## monoclinic Nb6C5
SevenNet-0 (machine-learned potential) results
volume: 12.4 Å³ per atom
experimental value: volume 12.00 Å³/atom (diffraction)

## δ-AuSn in P63/mmc
PET-OMat-S (machine-learned potential) results
volume: 23.9 Å³ per atom
experimental value: volume 22.35 Å³/atom (diffraction)

## zinc-blende AlP in F-43m
SevenNet-0 (machine-learned potential) results
volume: 20.8 Å³ per atom

## hcp copper
DFT-PBEsol results
volume: 11.2 Å³ per atom
experimental value: Cu (Fm-3m): volume 11.50 Å³/atom (diffraction)

## Cs2YAgF6 in Fm-3m
DFT-PBE results
volume: 20.7 Å³ per atom

## BeTe (beryllium telluride) in F-43m, #216
PET-MAD-S 1.6 (machine-learned potential) results
volume: 22.6 Å³ per atom

## ordered In0.5Al0.5As0.5Sb0.5 in Pm, #6
DFT-r2SCAN results
volume: 28.8 Å³ per atom

## ordered In0.5Ga0.5AuS3 in P1, #1
DFT-PBEsol results
volume: 22.0 Å³ per atom

## PbFCl-type SrFBr
DFT-PBEsol results
volume: 21.3 Å³ per atom

## Mn2FeSn in Ama2, #40
DFT-PBE results
volume: 13.8 Å³ per atom

## In2Ga3AlSb2As4 in Cm, #8
DFT-r2SCAN results
volume: 26.6 Å³ per atom

## ordered Al0.25In0.75Sb0.5As0.5 in Cmm2, #35
MACE-MPA-0 (machine-learned potential) results
volume: 31.1 Å³ per atom

## ordered In0.5Al0.25Ga0.25Sb in P-42m, #111
PET-MAD-S 1.6+D3(BJ) (machine-learned potential) results
volume: 31.5 Å³ per atom

## ordered Al0.75In0.25P0.5As0.25Sb0.25 in Pmm2, #25
DFT-PBE results
volume: 25.0 Å³ per atom

## ordered Sc0.5In0.5N in Pmmn, #59
DFT (LDA) results
volume: 11.5 Å³ per atom

## Mg2CuAg3 in R-3m, #166
DFT (LDA) results
volume: 16.9 Å³ per atom

## CuAl3 in P4/mmm, #123
SevenNet-0 (machine-learned potential) results
volume: 15.0 Å³ per atom

## Li3AgF4 in Im-3m, #229
DFT-PBEsol results
volume: 10.2 Å³ per atom

## K2Be2AsP in P-6m2
DFT-PBEsol results
volume: 21.3 Å³ per atom

## Ga3Se2S in Cm
PBE+D3(BJ) results
volume: 23.6 Å³ per atom

## HfVO4 in Cmmm, #65
MACE-MPA-0 (machine-learned potential) results
volume: 11.6 Å³ per atom

## Pb2TiSnO6 in Fm-3m, #225
revPBE results
volume: 13.6 Å³ per atom

## CaPbTi2O6 in Pmm2
WC results
volume: 12.6 Å³ per atom

## ordered Ge0.5Sn0.5O2 in C2, #5
MACE-MPA-0 (machine-learned potential) results
volume: 19.9 Å³ per atom

## VNbO4 in I-4m2, #119
SevenNet-l3i5 (machine-learned potential) results
volume: 12.9 Å³ per atom

## K9Te3H2F in P-3m1, #164
DFT-PBEsol results
volume: 29.1 Å³ per atom

## ordered Hf0.5Zr0.5S2 in C2/m, #12
r2SCAN+D3(BJ) results
volume: 22.4 Å³ per atom

## β-diplatinum silicide
DFT-r2SCAN results
volume: 14.6 Å³ per atom
experimental value: Pt2Si (I4/mmm): volume 15.49 Å³/atom (diffraction)

## LaBiScAlO6 in I-4
SevenNet-0 (machine-learned potential) results
volume: 12.2 Å³ per atom

## Au2O3 (auric oxide) in Fdd2, #43
DFT-PBEsol results
volume: 13.2 Å³ per atom
experimental value: volume 12.95 Å³/atom (diffraction)

## TaNbW2S8 in Cmm2
DFT-r2SCAN results
volume: 19.6 Å³ per atom

## SrAg5 in P6/mmm
DFT-PBE results
volume: 22.3 Å³ per atom
experimental value: volume 21.47 Å³/atom (diffraction)